Calculated properties

[PET-OMAD-S (machine-learned potential)] Nb2SSeTe2 (P3m1, #156), P3m1 ordering, 10% unlike pairs (remark: doubtful: it includes the strain energy of another functional's geometry): formation energy = -0.71 eV/atom
[SevenNet-l3i5 (machine-learned potential)] ZnCuTe2 (P3m1, #156): volume = 27.4 Å³/atom
[r2SCAN] SrGeS2O8 (R-3m): hole mass (harmonic mean over directions) = 1.611 m_e
[HSE06] NbTaY2Si2 (P-4m2, #115): lowest optical phonon at the zone centre (negative if imaginary) = 126.9 cm⁻¹
[MACE-MPA-0 (machine-learned potential)] Sb4Te3 (R-3m, #166), under uniaxial strain of -4.5% in the [11-20] direction: energy relative to the unstrained cell = 7.993 meV/atom, uniaxial stress, positive in tension = -1.712 GPa
[LDA] Pd2SrO6 (P-31m, #162): theoretical band gap = 0.00 eV
[r²SCAN+D3(BJ)] C13H10N4O5 (C2), at 2 GPa: lattice constant a = 19.73 Å, lattice constant b = 4.636 Å, lattice constant c = 6.498 Å, density = 1.802 g/cm³, mean distance to the nearest neighbour = 1.146 Å, shortest distance from O to its first shell of neighbours = 1.223 Å [observed: C13H10N4O5 (C2): a = 20.95, b = 4.712, c = 6.715 Å (single crystal, single-crystal X-ray diffraction, on the paper's own axes)]
[PBEsol] Al5P2As3 (I-4m2), at 1 GPa: onset of strong absorption (10 per μm) = 3.008 eV, reflectance at 589 nm = 30.83 %, refractive index at 589 nm = 3.497, extinction coefficient at 589 nm = 0.002, refractive index at 193 nm = 1.173, extinction coefficient at 193 nm = 2.582
[MACE-MPA-0 (machine-learned potential)] Os2SrO6 (P63/mcm, #193): volume = 14.8 Å³/atom
[HSE06] WMnPb2O6 (C2/m, #12), UUD spin structure: theoretical band gap = 2.09 eV
[LDA] Al4N2AsSb (P3m1, #156): formation energy = -0.68 eV/atom
[MACE-MPA-0 (machine-learned potential)] PbCa3Se4 (P4/mmm, #123): shear modulus (Hill average) = 28.64 GPa, Young's modulus (Hill average) = 71.67 GPa, elastic constant C11 = 86.36 GPa, elastic constant C12 = 38.65 GPa, elastic constant C13 = 21.13 GPa, elastic constant C33 = 97.32 GPa